Q: What does LDA give for a Ga-on-Sn substitution (GaSn) in SnGeS4 (P3m1) (1 in 4) (remark: doubtful: it includes the strain energy of another functional's geometry)?
A: The substitution energy is 0.18 eV.

Task: estimate the r2SCAN result for Te (tellurium) (Pm-3m).
Answer: volume 32.2 Å³ per atom
Measurements on Te (P3121) find a volume of 34.00 Å³/atom (diffraction).